Computed values

[DFT (PBEsol)] ordered Cd₀.₄Zn₀.₆O (Immm), at 4 GPa: computed band-gap energy = 0.0 eV; vs experiment: Cd0.4Zn0.6O (alloy, wurtzite, P63mc): optical gap 2.95 eV (direct, electrodeposited polycrystalline film, optical transmission)
[DFT (PBEsol)] Ca2TiSiO6 (P4/mmm), +0.5% uniaxial strain along [110] (remark: doubtful): electron effective mass = 0.53 m0
[DFT (PBEsol)] VScAs₂ (R3̄m), -1.6% biaxial strain in the (0001) plane: a-axis lattice constant = 3.661 Å, cell parameter along the c axis = 18.02 Å, theoretical density = 5.853 g/cm³, mean NN distance = 2.558 Å, d_min(V–first shell) = 2.521 Å, longest V–neighbour distance in the first coordination sphere = 2.521 Å
[DFT (PBEsol)] Mo2Re2ZnAl (Cm), +1.2% biaxial strain in the (100) plane: a-axis lattice constant = 9.361 Å, length of lattice vector b = 3.163 Å, cell parameter along the c axis = 6.349 Å, theoretical density = 12.34 g/cm³, mean NN distance = 2.633 Å, d_min(Zn–first shell) = 2.695 Å
[DFT (PBE)] ordered AlP₀.₅As₀.₅ (Cm), on the lattice of Ga2PAs: reciprocal of the direction-averaged inverse hole effective mass = 0.326 m0
[HSE06 hybrid DFT] AlPd₂Mn (I4/mmm) (remark: not the ground state): magnetic moment = 0.0 μB per atom
[SevenNet-l3i5 (machine-learned potential)] ZrCa₄O₆ (R3̄c): cell volume per atom = 14 Å³ per atom
[r2SCAN meta-GGA] orthorhombic cobalt diselenide: magnetic moment = 0.3 μB per atom
[DFT (PBEsol)] anduoite (ruthenium diarsenide): a-axis lattice constant = 5.432 Å, length of lattice vector b = 6.171 Å, cell parameter along the c axis = 2.966 Å, theoretical density = 8.381 g/cm³, mean NN distance = 2.435 Å; vs experiment: a = 5.428, b = 6.183, c = 2.969 Å (diffraction, on the paper's own axes), density 8.25 g/cm³ (marcasite, from X-ray cell)
[CHGNet 0.3.0 (machine-learned potential)] RuGe (Pm-3m), on the lattice of RuSi: longitudinal sound velocity vl (polycrystalline) = 6.373 km/s, transverse acoustic velocity vT in polycrystalline form = 1.680 km/s, Debye temperature ΘD from the average sound velocity = 244.8 K
[r2SCAN meta-GGA] L10 FeNi: magnetic moment = 1.7 μB per atom; vs experiment: Fe0.5Ni0.5 (alloy, Fm-3m): saturation moment per atom 1.65 μB (magnetisation)
[DFT (PBE)] Y3AlO6 (Cm), +2.4% biaxial strain in the (001) plane, other dimensions held (remark: doubtful): reciprocal of the direction-averaged inverse hole effective mass = 3.916 m0
[DFT-LDA] NbTa₂CN₂ (Pm), -1.5% biaxial strain in the (100) plane: computed band-gap energy = 0.0 eV
[rev-vdW-DF2] 2H-tungsten disulphide (P6₃/mmc): cell volume per atom = 18 Å³ per atom; vs experiment: volume 17.68 Å³/atom (diffraction)
[DFT (PBEsol)] SrAlGeH (P3m1): heat of formation = -0.5 eV atom⁻¹
[PBE+SOC] Bi₂InTl (P4/mmm) (remark: doubtful: the k-mesh, or the interpolation on it, may be too coarse): density of states N(E) averaged over approximately EF ± 0.2 eV = 0.511 states/eV per atom, mean Fermi speed = 5.277 10⁵ m/s
[DFT (PBE)] Cd3BiNAs2 (P-6m2), at 3 GPa: cell volume per atom = 26 Å³ per atom
[r2SCAN+D4] CdI2-type magnesium bromide: cell volume per atom = 27 Å³ per atom
[r2SCAN+D3(BJ)] MoReSe4 (P-6m2), at 1.5 GPa: a-axis lattice constant = 3.308 Å, cell parameter along the c axis = 12.54 Å, theoretical density = 8.361 g/cm³, mean NN distance = 2.514 Å, d_min(Mo–first shell) = 2.526 Å, longest Mo–neighbour distance in the first coordination sphere = 2.526 Å
[GFN1-xTB (tight binding)] ordered W₀.₇₅Mo₀.₂₅Se₂ (Imm2), +1% biaxial strain in the (001) plane (remark: doubtful): electron effective mass = 0.82 m0
[DFT (PBEsol)] aluminum orthophosphate (AlPO₄) (I4̄), -0.75% biaxial strain in the (001) plane: reciprocal of the direction-averaged inverse hole effective mass = 4.629 m0, strain energy = 0.215 meV per atom, average of the two in-plane principal stresses (tension taken as positive) = -0.243 GPa
[DFT (PBE)] PbO, sheet, +1.2% uniaxial strain in its plane, at right angles to a shortest lattice vector: reciprocal of the direction-averaged inverse hole effective mass = 2.123 m0, strain energy = 0.061 meV per atom, uniaxial stress as force per unit width (positive for tension) = 0.168 N/m
[PBE+U] Cr₂Ti₂SrO₉ (Pmmn): cell volume per atom = 12 Å³ per atom
[DFT (PBE)] ordered TaW₁.₅Mo₀.₅N₃ (Amm2), +4.5% uniaxial strain along [010], other dimensions held: mean NN distance = 2.212 Å, d_min(N–first shell) = 2.186 Å, longest N–neighbour distance in the first coordination sphere = 2.268 Å